Simulation summary

Formula & Symmetry & System & Functional & Remark & Result & expt. \\
\hline
Ge1 N2 O1 Si1 & P2$_{1}$ & - & HSE06+D3(BJ) & - & calculated bandgap 5.44 eV & - \\
Fe2 Pd1 Pt1 & Cmmm & P = 4 GPa & GGA-PBEsol & - & DOS near E$_{F}$ (about ±0.2 eV) 0.628 states/eV per atom; average v$_{F}$ 4.459 10⁵ m/s; spin polarization near the Fermi level -42.27 %; largest local magnetic moment (spin contribution) 2.812 μ_B & - \\
silver dithionate & P2$_{1}$/m & - & LDA+U & - & calculated minimum vertical band gap 1.404 eV & - \\
wurtzite indium(III) nitride & - & P = 4.5 GPa & PBE+D3 & - & lowest zone-center optical phonon frequency (negative if imaginary) 77.31 1/cm & - \\
Bi2 Se1 Te2 & R$\bar{3}$m & - & PBE+D3(BJ) & - & ΔE$_{f}$ -0.30 eV per atom & formation enthalpy -102 kJ/mol (at 298 K, by electromotive force measurements) \\
cubic spinel ZIS & - & - & revPBE & doubtful: it includes the strain energy of another functional's geometry & ΔE$_{f}$ -0.55 eV per atom & - \\
CdCuO2 & P3m1 & - & LDA & - & V/N 12.9 Å³/atom & - \\
Ba1 Ge3 O9 Sn1 & P$\bar{6}$c2 & P = 16 GPa & SCAN & - & hole eff. mass (directional harmonic avg.) 3.140 m_0 & - \\
LuRu3B2 & P6/mmm & +3% biaxial strain in the (0001) plane, other dimensions held & r²SCAN & - & average nearest-neighbour interatomic distance 2.344 Å; shortest bond length from Lu to its first coordination sphere 3.011 Å; longest Lu bond length in the first coordination shell 3.238 Å & - \\
TiMoS2Se2 & P3m1 & +4.5% biaxial strain in the (0001) plane, other dimensions held & rVV10 & doubtful & DOS near E$_{F}$ (about ±0.2 eV) 0.257 states/eV per atom & - \\
Cr1 Hf1 N3 Nb1 & P3m1 & - & GGA-PBEsol & - & magnetization M 0.37 Bohr magnetons per atom & - \\
Cd1 S2 Zn1 & P3m1 & +2% (0001) biaxial strain & PET-OMat-S (machine-learned potential) & - & V/N 23.7 Å³/atom & - \\